SrZrO3 in Amm2 by MACE-MPA-0 (machine-learned potential) → cell volume per atom 15 Å3/atom; vs experimental value: SrZrO3 (Pnma): volume 13.79 Å³/atom (diffraction)
Ga5P3As2 in R3m by DFT (PBE) → cell volume per atom 22 Å3/atom
Cd2SeTe in R3m, under biaxial strain of -1% in the (0001) plane by revPBE+D3(BJ) → cell volume per atom 31 Å3/atom
Sc2InGaO6 in R3, +1.2% uniaxial strain along [11-20] by DFT (PBEsol) → cell volume per atom 11 Å3/atom
Zr2PbO3 in P-6m2, at 9 GPa by DFT (PBEsol) → cell volume per atom 13 Å3/atom
ZrTa5C6 in P-3m1, under biaxial strain of -3% in the (0001) plane by PET-OMat-S (machine-learned potential) → cell volume per atom 11 Å3/atom
AgCrSeTe in R3m by RPBE → cell volume per atom 30 Å3/atom
SnSi6C7 in R3m, under biaxial strain of +1% in the (0001) plane by PET-OMat-S (machine-learned potential) → cell volume per atom 11 Å3/atom